Task: estimate the HSE06 result for neutral O at an interstitial site (O_i) in In4Ga3AlSb8 (Cm) (32-atom supercell, referenced to the pure elements) (remark: doubtful: it includes the strain energy of another functional's geometry).
Answer: formation energy E_f -2.17 eV

Q: What does PBEsol give for Au substituting for Cu in Ti2CuSn (P4/mmm) (1 in 8)?
A: The DOS within ~0.4 eV of E_F is 1.015 states/eV per atom.

Task: estimate the BLYP result for Ta2CoIrGe2 (Pmc21).
Answer: DOS within ~0.4 eV of E_F 0.462 states/eV per atom

Q: What does HSE06 give for Al substituting for Sn (Al_Sn) (site 6 of 8) in Au5Cu3Sn8 (P3m1) (substituted fraction x = 1/24)?
A: The DOS within ~0.4 eV of E_F is 0.292 states/eV per atom.

Q: What does DD-PBE0 give for a neutral O interstitial in Li2CO3 (P63/mcm) (36-atom cell)?
A: The calculated widest DOS gap near the Fermi level E_F is 8.341 eV and the calculated energy of the lowest unoccupied state relative to the highest occupied state is 8.341 eV.
Measurements on undoped Li2CO3 (C2/c) find an optical gap of 7.5 eV (roughly, between 7.1 and 7.6 eV by the onset's assumed shape, at 295 K, by reflection electron energy loss spectroscopy).

Q: What does PBEsol+DMFT give for KCr5Se8 (C2/m)?
A: The max. long-lived d moment (PM state) is 3.205 Bohr magnetons and the largest unscreened (instantaneous) d-shell local moment is 3.414 Bohr magnetons.

Q: What does MS-B86bl give for the (110) surface of HfZrTi2N4 (P4mm) (11.0 Å film)?
A: The electron work function is 2.07 eV.

Q: What does SCAN give for Pd9Sn2Pb (P-3m1) (remark: doubtful: it includes the strain energy of another functional's geometry)?
A: The ΔH_f is -0.43 eV atom⁻¹.

Q: What does r2SCAN give for Pd2Au3Sn2 (C2/m) (remark: doubtful: it includes the strain energy of another functional's geometry)?
A: The ΔH_f is -0.22 eV atom⁻¹.

Q: What does r²SCAN+SOC give for Ir substituting for Al in Ti2AlC MAX phase (P63/mmc) (25% Ir)?
A: The DOS within ~0.4 eV of E_F is 0.449 states/eV per atom.

Task: estimate the HSE12s result for Co5CuGa4 (P4/mmm) (remark: doubtful: the run may have ended in a false, metastable or unconverged electronic or spin state).
Answer: DOS within ~0.2 eV of E_F 0.321 states/eV per atom, spin polarization P close to the Fermi level -47.79 % and maximum atom-resolved spin moment 1.907 Bohr magnetons

Task: estimate the PBEsol result for WMoRu3Co3 (P-6m2).
Answer: DOS within ~0.4 eV of E_F 0.932 states/eV per atom